Simulation summary

With DFT-LDA, we obtain for CrAl<sub>4</sub> (Im-3m, cubic) a Poisson's ratio from the Hill-averaged bulk and shear moduli of 0.200, a v<sub>L</sub> (polycrystal) of 7.980 km s⁻¹, a transverse acoustic velocity v<sub>T</sub> in polycrystalline form of 4.888 km s⁻¹ and a Debye temperature from elastic constants of 620.2 K.
With GGA-PBEsol, we obtain for Na<sub>6</sub>OTe<sub>2</sub> (Fm-3m, cubic) a Poisson's ratio from the Hill-averaged bulk and shear moduli of 0.262, a v<sub>L</sub> (polycrystal) of 3.381 km s⁻¹, a transverse acoustic velocity v<sub>T</sub> in polycrystalline form of 1.919 km s⁻¹ and a Debye temperature from elastic constants of 218.8 K.
Calculations on Hf3ZrO (Pm-3m) with vdW-DF3-opt1 yield a Poisson's ratio from the Hill-averaged bulk and shear moduli of 0.276, a v<sub>L</sub> (polycrystal) of 4.580 km s⁻¹, a transverse acoustic velocity v<sub>T</sub> in polycrystalline form of 2.549 km s⁻¹ and a Debye temperature from elastic constants of 323.9 K.
Calculations on LaRu (Pm-3m, cubic) with HSE yield a Poisson's ratio from the Hill-averaged bulk and shear moduli of 0.350, a v<sub>L</sub> (polycrystal) of 3.981 km s⁻¹, a transverse acoustic velocity v<sub>T</sub> in polycrystalline form of 1.912 km s⁻¹ and a Debye temperature from elastic constants of 227.5 K.
Calculations on GdGa<sub>3</sub>O<sub>6</sub> (R3, rhombohedral) with HSE yield a Poisson's ratio from the Hill-averaged bulk and shear moduli of 0.323, a v<sub>L</sub> (polycrystal) of 6.274 km s⁻¹, a transverse acoustic velocity v<sub>T</sub> in polycrystalline form of 3.207 km s⁻¹ and a Debye temperature from elastic constants of 485.1 K.
With PBEsol+U, we obtain for zinc hexafluorotitanate (Fm-3m, cubic) a Poisson's ratio from the Hill-averaged bulk and shear moduli of 0.340, a v<sub>L</sub> (polycrystal) of 6.929 km s⁻¹, a transverse acoustic velocity v<sub>T</sub> in polycrystalline form of 3.409 km s⁻¹ and a Debye temperature from elastic constants of 466.3 K.
With GGA-PBEsol, we obtain for TaRuIrCo (Pmmm, orthorhombic) a Poisson's ratio from the Hill-averaged bulk and shear moduli of 0.276, a v<sub>L</sub> (polycrystal) of 5.686 km s⁻¹, a transverse acoustic velocity v<sub>T</sub> in polycrystalline form of 3.163 km s⁻¹ and a Debye temperature from elastic constants of 439.5 K.
With GGA-PBEsol, we obtain for CdAu2Al (Cm) a Poisson's ratio from the Hill-averaged bulk and shear moduli of 0.412, a v<sub>L</sub> (polycrystal) of 3.335 km s⁻¹, a transverse acoustic velocity v<sub>T</sub> in polycrystalline form of 1.291 km s⁻¹ and a Debye temperature from elastic constants of 168.1 K.
Calculations on RhCu3 (Cmmm) with GGA-PBEsol yield a Poisson's ratio from the Hill-averaged bulk and shear moduli of 0.341, a v<sub>L</sub> (polycrystal) of 5.343 km s⁻¹, a transverse acoustic velocity v<sub>T</sub> in polycrystalline form of 2.625 km s⁻¹ and a Debye temperature from elastic constants of 383.1 K.
Calculations on rock-salt calcium selenide (Fm-3m, cubic) with GGA-PBEsol yield a Poisson's ratio from the Hill-averaged bulk and shear moduli of 0.228, a v<sub>L</sub> (polycrystal) of 5.021 km s⁻¹, a transverse acoustic velocity v<sub>T</sub> in polycrystalline form of 2.982 km s⁻¹ and a Debye temperature from elastic constants of 334.6 K.
Calculations on Y<sub>3</sub>AlN (Pm-3m, cubic) with DFT-LDA yield a Poisson's ratio from the Hill-averaged bulk and shear moduli of 0.204, a v<sub>L</sub> (polycrystal) of 6.345 km s⁻¹, a transverse acoustic velocity v<sub>T</sub> in polycrystalline form of 3.870 km s⁻¹ and a Debye temperature from elastic constants of 465.1 K.
With HSE, we obtain for WMoCoAl (F-43m, cubic) a Poisson's ratio from the Hill-averaged bulk and shear moduli of 0.282, a v<sub>L</sub> (polycrystal) of 6.101 km s⁻¹, a transverse acoustic velocity v<sub>T</sub> in polycrystalline form of 3.359 km s⁻¹ and a Debye temperature from elastic constants of 464.5 K.
Calculations on Sr<sub>2</sub>ZrPdO<sub>6</sub> (Fm-3m, cubic) with LC-ωPBE yield a Poisson's ratio from the Hill-averaged bulk and shear moduli of 0.262, a v<sub>L</sub> (polycrystal) of 7.418 km s⁻¹, a transverse acoustic velocity v<sub>T</sub> in polycrystalline form of 4.214 km s⁻¹ and a Debye temperature from elastic constants of 597.3 K.
Calculations on W<sub>2</sub>Co<sub>3</sub>Cu (R-3m, rhombohedral) with r²SCAN (remark: doubtful) yield a Poisson's ratio from the Hill-averaged bulk and shear moduli of 0.319, a v<sub>L</sub> (polycrystal) of 5.385 km s⁻¹, a transverse acoustic velocity v<sub>T</sub> in polycrystalline form of 2.779 km s⁻¹ and a Debye temperature from elastic constants of 400.0 K.
Calculations on PtPdCoNi (Imma, orthorhombic) with GGA-PBEsol yield a Poisson's ratio from the Hill-averaged bulk and shear moduli of 0.308, a v<sub>L</sub> (polycrystal) of 5.187 km s⁻¹, a transverse acoustic velocity v<sub>T</sub> in polycrystalline form of 2.731 km s⁻¹ and a Debye temperature from elastic constants of 388.8 K.
Calculations on γ-CuI (F-43m) with DFT-LDA yield a Poisson's ratio from the Hill-averaged bulk and shear moduli of 0.353, a v<sub>L</sub> (polycrystal) of 3.599 km s⁻¹, a transverse acoustic velocity v<sub>T</sub> in polycrystalline form of 1.717 km s⁻¹ and a Debye temperature from elastic constants of 195.8 K. Experiment gives it a longitudinal speed of sound of 2.797 km/s (zincblende, single crystal, 300 K, Hill average of single-crystal constants, ultrasonic pulse) and a Debye temperature of 181 K (zincblende).
With GGA-PBEsol, we obtain for Au<sub>3</sub>PS<sub>4</sub> (P-43m, cubic) a Poisson's ratio from the Hill-averaged bulk and shear moduli of 0.452, a v<sub>L</sub> (polycrystal) of 3.504 km s⁻¹, a transverse acoustic velocity v<sub>T</sub> in polycrystalline form of 1.038 km s⁻¹ and a Debye temperature from elastic constants of 128.7 K.
With GGA-PBEsol, we obtain for V2Ag (Fmmm) a Poisson's ratio from the Hill-averaged bulk and shear moduli of 0.367, a v<sub>L</sub> (polycrystal) of 5.260 km s⁻¹, a transverse acoustic velocity v<sub>T</sub> in polycrystalline form of 2.408 km s⁻¹ and a Debye temperature from elastic constants of 333.3 K.
With r²SCAN, we obtain for rock-salt yttrium arsenide (Fm-3m, cubic) a Poisson's ratio from the Hill-averaged bulk and shear moduli of 0.215, a v<sub>L</sub> (polycrystal) of 5.363 km s⁻¹, a transverse acoustic velocity v<sub>T</sub> in polycrystalline form of 3.229 km s⁻¹ and a Debye temperature from elastic constants of 365.1 K.
With GGA-PBEsol, we obtain for zinc-blende ZnS (F-43m, cubic) a Poisson's ratio from the Hill-averaged bulk and shear moduli of 0.307, a v<sub>L</sub> (polycrystal) of 5.466 km s⁻¹, a transverse acoustic velocity v<sub>T</sub> in polycrystalline form of 2.883 km s⁻¹ and a Debye temperature from elastic constants of 358.1 K. Experiment gives ZnS (F-43m) a Poisson's ratio of 0.29 (sphalerite, CVD material), a longitudinal speed of sound of 5.51 km/s (β), a transverse speed of sound of 2.78 km/s (from the shear modulus and density) and a Debye temperature of 315 K (cubic, 300 K).
With GGA-PBEsol, we obtain for Gd<sub>3</sub>Rb<sub>2</sub>TlS<sub>6</sub> (C2/m, monoclinic) a Poisson's ratio from the Hill-averaged bulk and shear moduli of 0.251, a v<sub>L</sub> (polycrystal) of 3.906 km s⁻¹, a transverse acoustic velocity v<sub>T</sub> in polycrystalline form of 2.251 km s⁻¹ and a Debye temperature from elastic constants of 249.6 K.
With GGA-PBEsol, we obtain for Sc<sub>6</sub>TaSbO<sub>2</sub> (Fm-3m, cubic) a Poisson's ratio from the Hill-averaged bulk and shear moduli of 0.299, a v<sub>L</sub> (polycrystal) of 5.556 km s⁻¹, a transverse acoustic velocity v<sub>T</sub> in polycrystalline form of 2.975 km s⁻¹ and a Debye temperature from elastic constants of 385.7 K.
Calculations on CdSiF6 (Fm-3m) with DFT-LDA yield a Poisson's ratio from the Hill-averaged bulk and shear moduli of 0.371.
With MACE-MPA-0 (machine-learned potential), we obtain for Ag<sub>3</sub>SbO<sub>4</sub> (P-43n, cubic) a Poisson's ratio from the Hill-averaged bulk and shear moduli of 0.444, a v<sub>L</sub> (polycrystal) of 3.556 km s⁻¹, a transverse acoustic velocity v<sub>T</sub> in polycrystalline form of 1.127 km s⁻¹ and a Debye temperature from elastic constants of 151.5 K.
Calculations on hcp barium (P6<sub>3</sub>/mmc, hexagonal) with GGA-PBEsol (remark: doubtful) yield a Poisson's ratio from the Hill-averaged bulk and shear moduli of 0.274, a transverse acoustic velocity v<sub>T</sub> in polycrystalline form of 1.069 km s⁻¹ and a Debye temperature from elastic constants of 91.64 K. Experimentally, Ba (Im-3m) has a Debye temperature of 110 K (low temperature). Experimentally, Ba (W type (bcc), Im-3m) has a transverse speed of sound of 1160 m/s. Experimentally, Ba (bcc, Im-3m) has a Poisson's ratio of 0.28.
With GGA-PBEsol, we obtain for ZrAgPdAl (F-43m) a Poisson's ratio from the Hill-averaged bulk and shear moduli of 0.416, a v<sub>L</sub> (polycrystal) of 4.715 km s⁻¹, a transverse acoustic velocity v<sub>T</sub> in polycrystalline form of 1.788 km s⁻¹ and a Debye temperature from elastic constants of 235.4 K.
With GGA-PBEsol, we obtain for HfAgPtZn (I-4m2, tetragonal) a Poisson's ratio from the Hill-averaged bulk and shear moduli of 0.432.
With GGA-PBEsol, we obtain for NbRuCu4 (F-43m) a Poisson's ratio from the Hill-averaged bulk and shear moduli of 0.325, a v<sub>L</sub> (polycrystal) of 5.777 km s⁻¹, a transverse acoustic velocity v<sub>T</sub> in polycrystalline form of 2.945 km s⁻¹ and a Debye temperature from elastic constants of 423.9 K.
With GGA-PBEsol, we obtain for rock-salt SnAs (Fm-3m) a Poisson's ratio from the Hill-averaged bulk and shear moduli of 0.282, a v<sub>L</sub> (polycrystal) of 4.253 km s⁻¹, a transverse acoustic velocity v<sub>T</sub> in polycrystalline form of 2.345 km s⁻¹ and a Debye temperature from elastic constants of 272.1 K. In the lab, SnAs (Fm-3m) shows a Debye temperature of 235 K (calorimetric).
Calculations on VIr<sub>7</sub> (Fm-3m, cubic) with BEEF-vdW yield a Poisson's ratio from the Hill-averaged bulk and shear moduli of 0.229, a v<sub>L</sub> (polycrystal) of 5.455 km s⁻¹, a transverse acoustic velocity v<sub>T</sub> in polycrystalline form of 3.233 km s⁻¹ and a Debye temperature from elastic constants of 438.0 K.
Calculations on RuAgCu<sub>2</sub> (Pmm2, orthorhombic) with GGA-PBEsol yield a Poisson's ratio from the Hill-averaged bulk and shear moduli of 0.367, a v<sub>L</sub> (polycrystal) of 4.950 km s⁻¹, a transverse acoustic velocity v<sub>T</sub> in polycrystalline form of 2.269 km s⁻¹ and a Debye temperature from elastic constants of 320.8 K.
Calculations on MoIn<sub>4</sub> (Im-3m, cubic) with HSE yield a Poisson's ratio from the Hill-averaged bulk and shear moduli of 0.213, a v<sub>L</sub> (polycrystal) of 4.610 km s⁻¹, a transverse acoustic velocity v<sub>T</sub> in polycrystalline form of 2.784 km s⁻¹ and a Debye temperature from elastic constants of 311.0 K.